Simulation summary

Compound  Space group  Theory  Remark  Enthalpy of formation [eV per atom]  experimental value
ordered Cd₀.₂₅Hg₀.₅Zn₀.₂₅S  Ama2  SevenNet-0 (machine-learned potential)  -  -0.4  -
W₄Nb  I4/m  HSE06  -  -0.1  -
CaBaSb  P4/nmm  HSE06  -  -0.9  -
NiTiGe  P4/nmm  RPA@r2SCAN  -  -0.6  -
scheelite-type MoCaO₄  I4₁/a  PBEsol  -  -2.6  formation enthalpy = -1546 kJ/mol (tetragonal, 298 K)
ScAl₄LaO₉  Cm  r2SCAN  doubtful: it includes the strain energy of another functional's geometry  -3.3  -
SnSr₂H₈  C2/m  RPA@r2SCAN  -  -0.1  -
SnPt₄Sr  F4̄3m  PET-OMAD-S (machine-learned potential)  -  -0.6  -
SnZnAs₂  Ama2  mBEEF  doubtful: it includes the strain energy of another functional's geometry  -0.2  SnZnAs2 (I-42d): formation enthalpy = -58.6 kJ/mol, or -0.152 eV/atom
MgCuNiIn  F-43m  r2SCAN  -  -0.2  -
ZnRb₂GeSe₄  P4/nbm  HSE06  -  -0.9  -
NiPt  Pmmn  SevenNet-l3i5 (machine-learned potential)  -  0.0  NiPt (P4/mmm): formation enthalpy = -19 kJ/mol, or -0.096 eV/atom (298 K, calorimetry)
ordered PbSi₀.₂₅Ge₀.₇₅  Pmm2  r2SCAN  -  0.2  -
ordered Al₂S₀.₅Se₂.₅  C2/m  r2SCAN-L  doubtful: it includes the strain energy of another functional's geometry  -0.8  -
CoAl₇MoW₂  Cm  PBEsol  -  -0.2  -
Bi₂Hf₃Sb  Cmcm  PBEsol  -  -0.4  -
AlNaTe₂  P3̄m1  HSE06  -  -0.7  -
Ru2Pt7  P-31m  SevenNet-0 (machine-learned potential)  -  0.0  -
SnAg₂CaSe₄  I4̄2m  PET-OMat-S (machine-learned potential)  -  -0.6  -
PbGaYSi  P4/mmm  HSE06  -  -0.4  -
MgCa₃O  Pm3̄m  r2SCAN+rVV10  -  -1.3  -
BaFeSO6  P312  LDA  doubtful: it includes the strain energy of another functional's geometry  -1.9  -
Al₄Ga₂N₃P₃  Cm  PBEsol+D3  doubtful: it includes the strain energy of another functional's geometry  -0.7  -
Heusler Co₂MnGe  -  r2SCAN  -  -0.3  formation enthalpy = -126.4 kJ/mol (powder, 298 K, high-temperature direct synthesis calorimetry)